Simulation summary

Q: What does r2SCAN give for CrP4 in C2/c?
A: The longitudinal elastic wave velocity is 7.17 km/s, the transverse sound velocity vt is 4.37 km/s and the Debye temperature is 549 K.

Task: estimate the PBE+D3 result for B20 FeGe.
Answer: longitudinal elastic wave velocity 5.93 km/s, transverse sound velocity vt 3.28 km/s and Debye temperature 471 K
When FeGe (P213) is measured, the Debye temperature is 390 K (cubic B20, single crystal, calorimetric, low-temperature specific heat).

Q: What does rVV10 give for fcc Cs?
A: The longitudinal elastic wave velocity is 1.29 km/s, the transverse sound velocity vt is 0.622 km/s and the Debye temperature is 42.3 K.
As measured, Cs (Im-3m) has a transverse speed of sound of 590 m/s (295 K) and a Debye temperature of 40 K (low temperature). As measured, Cs (bcc, Im-3m) has a longitudinal speed of sound of 1090 m/s (293 K).

Task: estimate the optB86b-vdW result for fluorite CdF2.
Answer: longitudinal elastic wave velocity 4.81 km/s, transverse sound velocity vt 2.19 km/s and Debye temperature 304 K
Measurements on CdF2 (Fm-3m) find a longitudinal speed of sound of 4.829 km/s (fluorite, 295 K, Hill average of single-crystal constants, ultrasonic pulse), a transverse speed of sound of 2.26 km/s (fluorite, 295 K, Hill average of single-crystal constants, ultrasonic pulse) and a Debye temperature of 322.7 K (fluorite, 295 K, from elastic constants, Hill average of single-crystal constants, ultrasonic pulse).